DFT results

* D8₈ Mn5Si3, transition: Curie: r2SCAN meta-GGA energy of the disordered local moment (DLM) state above the ordered state 141 meV per spin, fraction of the local moment magnitude retained in the spin-disordered state 97 %, pressure of the spin-disordered paramagnetic state relative to the magnetically ordered state 0.4 GPa
* Zr2PdSb3 [P-4m2]: DFT-LDA density 8.50 g/cm³, E_compound − E_competing phases 69 meV atom⁻¹, total density of states (TDOS) at EF 0.50 per eV per atom
* ScAl7Te16O44 [P1]: r²SCANh calculated band gap 4.0 eV
* Mg3CdS4 [Pm-3m]: HSE06 hybrid DFT calculated minimum direct band gap 2.32 eV
* La8Pt17Sb14 [I4cm]: r2SCAN meta-GGA modulus of elasticity in shear 31 GPa, elastic modulus 86 GPa
* Sr2Nb2O7 [Cmc21], (010) surface: r2SCAN meta-GGA E_ads(O) with this run's functional 3.28 eV
* MgBeSi2P4 [C2], elements: metals: r²SCAN+rVV10 minimum swap energy ΔE_swap over pairs of unlike atoms 0.37 eV
* ZnGa2GeN4 [I-42m]: HSE06 hybrid DFT calculated band gap 3.0 eV [lab value: ZnGa2GeN4 (alloy, P63mc): band gap 3.02 eV]
* Fe2MoAl [Fm-3m]: r2SCAN meta-GGA E_form -0.1 eV atom⁻¹
* Mg(HSeO3)2 [P21/c]: r²SCAN+rVV10 modulus of elasticity in shear 28 GPa, elastic modulus 70 GPa
* Sr2FeTaO6 [P21/c], (010) surface: r²SCAN+U surface energy per unit area 1.4 J m-2
* Tl4Si5O12 [C2/c]: r2SCAN meta-GGA STH level depth 1.70 eV, hole self-trapping energy 0.673 eV
* Ti2AsTe2 [R-3m]: r²SCAN+rVV10 E_form -0.9 eV atom⁻¹
* Hg2CdSe3 [Cc], (33-1) surface: r²SCAN+rVV10 surface energy per unit area 0.4 J m-2
* TiFe [Pm-3m], dilute Pb solute: r2SCAN meta-GGA Pb solution enthalpy 2.14 eV, ΔH_sol(Pb) at saturation 2.14 eV, ΔV per Pb atom 6.7 Å3, binding energy between a vacancy and a solute Pb atom 0.52 eV
* Zr4Ti3 [P63/m]: r2SCAN meta-GGA elongation of the Wulff polyhedron 1.09, ECS flatness 1, surface area fraction of the dominant form on the equilibrium crystal shape 29 %, average surface energy γ_avg of the Wulff particle 1.878 J m-2, formation energy at a particle size of 5 nm 0.349 eV atom⁻¹, equilibrium morphology sphericity 0.98
* Rb3Au3As2 (0001) surface [R-3m]: r2SCAN meta-GGA H adsorption energy (r2SCAN) 1.00 eV, O adsorption energy (r2SCAN) 0.69 eV, r2SCAN adsorption energy of H relative to that of O 0.30 eV
* Bi3SbS6 [P-1], spin polarization neglected: r²SCAN+rVV10 calculated minimum direct band gap 1.61 eV
* Pt5S4 [P21/c]: r²SCAN+rVV10 density 12.21 g/cm³, E_compound − E_competing phases 52 meV atom⁻¹, E_coh 5.18 eV atom⁻¹, total density of states (TDOS) at EF 0.32 per eV per atom
* CaPbTe2 [P4/mmm]: HSE06 hybrid DFT calculated band gap 1.4 eV
* SrAl2Se4 [Cccm]: r²SCAN+U, at the ground state's structure estimated EC − E_5d(Ce³⁺) 1.57 eV
* Al8SbAs7 [F-43m]: G0W0@r²SCAN one-shot GW band gap 1.99 eV
* Pr2ZnBi4 [P-4m2]: r²SCAN+rVV10 incompressibility 59 GPa
* Ti3Ru4Si [P4/mmm]: r2SCAN meta-GGA E_form -0.9 eV atom⁻¹
* KLuO2 [R-3m]: r2SCAN meta-GGA modulus of elasticity in shear 61 GPa, elastic modulus 151 GPa
* Ni2TiO4 (2 0 1) surface [Cmmm], slab: large: r2SCAN meta-GGA ΔE_ads(H2O) at the r²SCAN level -0.80 eV, ΔE_ads(NH3) at the r²SCAN level -1.08 eV, E_ads(H2O) − E_ads(NH3) (r2SCAN) 0.277 eV
* HfGeO4 [I41/a], Ge-site Mn: r²SCAN, against HSE06's band edges donor depth below Ec 4.64 eV, acceptor ionization energy 2.78 eV, depth of the deepest CTL from the closest band edge 2.78 eV, defect emission peak energy 2.17 eV, classical barrier for nonradiative carrier capture 0.94 eV
* NbTeSe [R3m]: optB86b-vdW sliding energy barrier 2.41 meV/Å^2, energy barrier for interlayer sliding at the more resistant gap if two exist 2.41 meV/Å^2
* MgMnAlS4 [Imma]: r2SCAN meta-GGA density 2.91 g/cm³, E_compound − E_competing phases 42 meV atom⁻¹, E_coh 4.13 eV atom⁻¹, total density of states (TDOS) at EF 0.22 per eV per atom
* Cu3Ni4SnV16O48 [C2]: HSE06 hybrid DFT calculated band gap 1.6 eV
* Ti3Te4 [C2/m]: r²SCAN+rVV10 highest magnetic moment on any atom 1.07 μB, saturation magnetisation μ_0M_s 0.02 T, absolute spin polarisation at the Fermi level 26 %
* NiGa31Sb24As8 [Cm]: HSE06 hybrid DFT calculated band gap 0.0 eV